Calculated properties

Formula; Symmetry; System; Theory; Calculated smallest direct gap [eV]; measured
O2Si; Ibam; -2.4% strain applied along the [100] axis; PBEsol; 5.797; unstrained O2Si (P42/mnm): optical gap = 8.75 eV (single crystal, 290 K, optical absorption threshold)